DFT results

With r2SCAN+rVV10, we obtain for the iridium tantalum sulfide IrTa9S20 in P-1 a volume of 20 Å³/atom. Experiment gives MgMo2O7 (P21/c) a volume of 15.68 Å³/atom (diffraction). With SCAN, we obtain for magnesium dimolybdate (MgMo2O7) in P21/c a volume of 16 Å³/atom. Calculations on Zr5AlPb3 intermetallic in P63/mcm with r2SCAN meta-GGA yield a volume of 22 Å³/atom. With r2SCAN meta-GGA, we obtain for Mn2Os7 intermetallic in P-3m1 a volume of 14 Å³/atom. With r2SCAN meta-GGA, we obtain for CuAgZn2 intermetallic in P4/mmm a volume of 14 Å³/atom. With r2SCAN+rVV10, we obtain for As2 Ba2 O1 Sr2 in I4/mmm a volume of 29 Å³/atom. Calculations on the niobium aluminum carbide Nb3AlC in Cmcm with DFT (PBEsol) yield a volume of 15 Å³/atom. With r2SCAN meta-GGA, we obtain for the actinium gallium telluride Ac5GaTe4 in I4/m a volume of 38 Å³/atom. When Ge4 Lu6 O17 (P2/c) is measured, the volume is 13.47 Å³/atom (diffraction). With r2SCAN meta-GGA, we obtain for Ge4 Lu6 O17 in P2/c a volume of 14 Å³/atom. With HSEsol, we obtain for Ge3 Se2 Te1 in P3m1 a volume of 24 Å³/atom. With r2SCAN meta-GGA, we obtain for ScPt2In2 intermetallic in Pmmn a volume of 20 Å³/atom. Calculations on Y8B31C in Imm2 (no spin) with r2SCAN meta-GGA yield a volume of 10 Å³/atom.